Simulation summary

With DFT (LDA), we obtain for Al6 S1 Se5 (space group Cm) (remark: doubtful) an electron band mass of 0.43 m₀.
Calculations on potassium lanthanum titanium oxide (KLaTiO₄) (space group P4/nmm) (P = 2.5 GPa) with PET-OMat-S (machine-learned potential) yield a V/N of 14 Å³ per atom. In experiments on KLaTiO4 (P4/nmm) at ambient pressure, the volume is 14.20 Å³/atom (298 K, diffraction).
Calculations on barium strontium zirconium oxide (BaSrZr₂O₆) (space group P4/mmm) (+3.6% (001) biaxial strain, out-of-plane dimension fixed) with DFT-r2SCAN yield an energy relative to the unstrained structure of 42.15 meV atom⁻¹ and an average in-plane stress (tensile positive) of 12.04 GPa.
With DFT-PBEsol, we obtain for the Ag-Cu-Sn compound Ag₃Cu₃Sn₂ (space group P6̄m2) (-2.4% [11̄00] uniaxial strain) a DOS within ~0.2 eV of EF of 0.267 states/eV per atom, an energy relative to the unstrained structure of 2.808 meV atom⁻¹ and a uniaxial stress σ (positive in tension) of -2.118 GPa.
With MACE-MPA-0 (machine-learned potential), we obtain for lanthanum yttrium niobium oxide (LaYNb₂O₈) (space group C2) ((010) plane strained biaxially by +4.5%) a V/N of 14 Å³ per atom.
With DFT-PBE, we obtain for tantalum bismuth vanadium oxide (TaBiV₂O₁₀) (space group Pm) (P = 2 GPa) a calculated Eg of 0.1 eV.
With DFT-PBE, we obtain for lead silicide (Pb₃Si₅) (space group Amm2) a DOS within ~0.2 eV of EF of 0.262 states/eV per atom.
Calculations on the Pd-Co-Ni compound PdCoNi₂ (space group F4̄3m) with DFT-r2SCAN yield a DOS within ~0.2 eV of EF of 0.817 states/eV per atom, an average vF of 3.549 10⁵ m/s, an electron spin polarization in an energy window around EF of -70.55 % and a largest atomic spin magnetic moment of 2.142 Bohr magnetons.
Calculations on alpha-lithium nitride (+1% [0001] uniaxial strain, lateral dimensions fixed) with GW (G0W0 from PBEsol) (remark: doubtful: the differences between the cells may be largely numerical noise or rounding) yield a calculated Eg of 1.8 eV. When unstrained Li3N (P6/mmm) is measured, the band gap is 2.2 eV (300 K).
Calculations on a sheet of Pt1 Se1 Te1 (-0.5% in-plane biaxial strain) with PBE+SOC yield a calculated Eg of 0.0 eV.
Calculations on InAlO3 (space group R3m) (+1.6% uniaxial strain along [0001], other dimensions held) with DFT (LDA) yield a calculated direct band gap of 2.445 eV.
With DFT-PBEsol, we obtain for magnesium zinc oxide (MgZnO₂) (space group Cm) an electron band mass of 0.26 m₀.
Calculations on PbCdF4 (space group P4/mmm) (+1.5% uniaxial strain along [110]) with HSE06@PBE yield a calculated direct band gap of 5.048 eV.
Calculations on WMo2 (space group Fmmm) (+2% biaxial strain in the (100) plane, other dimensions held) with EAM (force field) yield an energy relative to the unstrained structure of 24.90 meV atom⁻¹ and an average in-plane stress (tensile positive) of 12.06 GPa.
With DFT-PBE, we obtain for vanadium telluride (V₂Te₃) (space group R3̄) ((0001) plane strained biaxially by +2%) a V/N of 26 Å³ per atom.
With DFT-PBE, we obtain for hafnium tantalum carbide (HfTaC₂) (space group P4/mmm) a bulk modulus of 283 GPa.